Calculated properties

With rev-vdW-DF2, we obtain for Cu2Sb-type MnAlGe (P4/nmm, #129) (+2% biaxial strain in the (110) plane) an atomic volume of 15.2 Å³ per atom. In experiments on unstrained MnAlGe (P4/nmm), the volume is 15.15 Å³/atom (diffraction).
Calculations on HfPt₂O₆ (P3̄1m, #162) with SCAN yield an atomic volume of 11.2 Å³ per atom.